compound; symmetry; system; functional; remark; result; expt.
monoclinic CoCrRhSe4; Cm, No. 8; spins up-up-down; r2SCAN; -; largest atomic spin magnetic moment 2.824 μ_B; -
hexagonal CsVCl3; P6_3/mmc, No. 194; +1.5% biaxial strain in the (0001) plane; AM05+U+SOC; doubtful; largest atomic spin magnetic moment 2.694 μ_B; unstrained CsVCl3 (CsNiCl3 type, P63/mmc): ordered moment = 1.9 μB (single crystal, for V, extrapolated to 0 K)
BiGa2FeO6; R3; on the lattice of BiIn2FeO6; r2SCANh; -; largest atomic spin magnetic moment 4.044 μ_B; -
cubic TiCo; Pm-3m, No. 221; -2.4% uniaxial strain along [111]; vdW-DF; doubtful; largest atomic spin magnetic moment 0.809 μ_B; -
orthorhombic Rb2FeSe2; Ibam, No. 72; -; HSE06; -; largest atomic spin magnetic moment 3.556 μ_B; -
triclinic C10H22MnN4O16P4; P-1, No. 2; at 5 GPa; HSE06; -; largest atomic spin magnetic moment 4.382 μ_B; -
rhombohedral CaSc2FeS6; R-3, No. 148; -; sX-LDA; -; largest atomic spin magnetic moment 4.248 μ_B; -
monoclinic Gd2Mn2O7; C2/m, No. 12; -3.6% uniaxial strain along [100], other dimensions held; HSE06; -; largest atomic spin magnetic moment 6.863 μ_B; -
trigonal CoP2O6; P-31m, No. 162; on the lattice of CoAs2O6; LAK; -; largest atomic spin magnetic moment 2.771 μ_B; -
MnO4; P2/m; spins alternating (010) planes; HSE06+D3(BJ); -; largest atomic spin magnetic moment 2.737 μ_B; -
TlMnF3; Pm-3m; +2% uniaxial strain along [001], other dimensions held; LDA+U; -; largest atomic spin magnetic moment 4.518 μ_B; unstrained TlMnF3 (Pm-3m): ordered moment = 4.9 μB (for Mn, neutron powder diffraction)
trigonal Ca3FeNb2O9; P-3m1, No. 164; -; sX-LDA; -; largest atomic spin magnetic moment 4.417 μ_B; -
C12H24MnN6O2S4; P21/c; -; optB88-vdW+U; -; largest atomic spin magnetic moment 4.588 μ_B; -
orthorhombic HfZrMoTiO8; P222, No. 16; -; vdW-DF-cx; -; largest atomic spin magnetic moment 1.475 μ_B; -
tetragonal YVNO; P4/mmm, No. 123; -; HSE06; -; largest atomic spin magnetic moment 2.520 μ_B; -
tetragonal Ba2FeTaO6; P4/mmm, No. 123; on the lattice of Sr2FeTaO6; HSE06; -; largest atomic spin magnetic moment 4.232 μ_B; -
monoclinic GdI3O9; P2_1/c, No. 14; -; revPBE0; -; largest atomic spin magnetic moment 6.842 μ_B; -
trigonal SrNi2O6; P-31m, No. 162; -; TM; -; largest atomic spin magnetic moment 0.234 μ_B; -
Ag3Mn3VSe8; R-3m; -; HSE06; -; largest atomic spin magnetic moment 4.136 μ_B; -
trigonal Gd2CN2O2; P-3m1, No. 164; -; vdW-DF2; -; largest atomic spin magnetic moment 6.753 μ_B; -
CrAlF6; Fm-3m; -; LDA; -; largest atomic spin magnetic moment 2.668 μ_B; -
Na2AuCoO4; Pm; at 6 GPa; vdW-DF-C09; -; largest atomic spin magnetic moment 1.477 μ_B; -
Rb2ReCl6; Fm-3m; on the lattice of K2ReCl6; r2SCAN; -; "largest atomic spin magnetic moment 2.479 μ_B; median energy of optical transitions 9.421 eV"; -
thortveitite-type Mn2As2O7; -; spins ferromagnetic; HSE06; -; largest atomic spin magnetic moment 4.609 μ_B; -